First-principles data

- Co5IrSc6 (space group Cmmm), (010) surface plane, 13.1 Å film: r2SCAN+rVV10 (remark: doubtful) spin polarisation in the vicinity of the Fermi level -15.59 %
- GaPt4Sn (space group P4/mmm), (101) surface plane, 3.4 Å film: HSE06 N(E) within ~0.2 eV of EF 0.191 states/eV per atom
- MoP2 (space group Cmc2_1), Cd_Mo defect, 1 in 12: r2SCAN+SOC N(E) within ~0.4 eV of EF 0.223 states/eV per atom
- Sn2HgS3 (space group I4/mmm), (100) surface, 3.9 Å film: r2SCAN+SOC (remark: doubtful: it includes the strain energy of another functional's geometry) specific surface energy 0.14 J/m²
- Ca5Hg3 (space group Fmmm), In_Hg defect (9-fold site), 1 in 12: r2SCAN+SOC N(E) within ~0.4 eV of EF 0.789 states/eV per atom
- BiLiSr (space group Pnma), (100) surface plane, 8.1 Å film: r2SCAN ionization potential (IP) 3.86 eV
- AlN2SiTi4 (space group P-6m2), (11-20) surface plane, 7.4 Å film: r2SCAN+D3(BJ) E_vac − EF 3.39 eV
- FeGa2Y8 (space group C2/m), (110) surface plane, 9.5 Å film: WC N(E) within ~0.2 eV of EF 1.255 states/eV per atom
- AgAu2 (space group I4/mmm), (001) surface plane, 12.3 Å film: PBEsol (remark: doubtful: the k-mesh, or the interpolation on it, may be too coarse) N(E) within ~0.2 eV of EF 0.300 states/eV per atom
- Co6FeNi2, (001)-oriented film, about 10 Å thick (on the ordered crystal's own axes), with Mn for the outermost Co: LDA net magnetization 1.80 μB/atom
- NaMn3O6 (space group C2/m): r2SCAN (remark: doubtful: it includes the strain energy of another functional's geometry) E_f -2.05 eV/atom
- GaRu3Ti2 (space group P4/mmm), V_Ru× defect (next to 8 Ti), 24-atom cell, from the pure elements: BEEF-vdW (remark: doubtful: it includes the strain energy of another functional's geometry) formation enthalpy 3.04 eV
- AgCrS4Ti (space group P2/m): PBEsol cell parameter a 5.858 Å, unit-cell edge length b 3.423 Å, cell length c 12.36 Å
- AuPdScZn (space group F-43m), (110) surface plane, 13.5 Å film: r2SCAN+D3(BJ) E_vac − EF 4.07 eV
- Ga2Pt2Zn (space group P-3m1): r2SCAN cell parameter a 4.242 Å, cell length c 5.184 Å
- Cd5S2Te4Zn (space group P3m1), V_Te× defect (site 3 of 4), 48-atom cell, from the pure elements: r2SCAN formation enthalpy 2.68 eV
- NY5 (space group R-3m), (11-20) surface plane, 6.9 Å film: v2-sregTM E_vac − EF 3.07 eV
- AlSe2Y3 (space group Immm), (001) surface plane, 12.7 Å film: BLYP N(E) within ~0.2 eV of EF 0.234 states/eV per atom
- C6Hf2Nb3Ti (space group C2/m), (100) surface plane, 9.5 Å film: BEEF-vdW (remark: doubtful: it includes the strain energy of another functional's geometry) specific surface energy 3.47 J/m²
- Hg2Mg3STe4 (space group Cm): PBEsol volume 31.8 Å³/atom
- In2LaMgPd4 (space group R-3m): r2SCAN cell parameter a 4.552 Å, cell length c 26.15 Å, ρ_calc 8.689 g cm⁻³, mean nearest-neighbour distance 2.755 Å, minimum interatomic distance 2.619 Å
- Al4CoMn8Ni3 (space group P-43m): PBEsol (remark: doubtful) volume 11.5 Å³/atom
- FeCoNi2Pt4 (space group I4/mmm): HISS N(E) within ~0.4 eV of EF 0.283 states/eV per atom, spin polarisation in the vicinity of the Fermi level -44.05 %, largest single-site spin moment (m_max) 3.820 μB
- MnO6Sb2 (space group P-31m), Mn_Sb× defect, 27-atom cell: WC calculated maximum bandgap in the neighbourhood of the Fermi energy 0.876 eV, calculated HOMO-LUMO energy gap ΔEHL 0.000 eV [experimental value: MnO6Sb2 (P321): band gap 1.78 eV (nanostructure, photoacoustic spectroscopy)]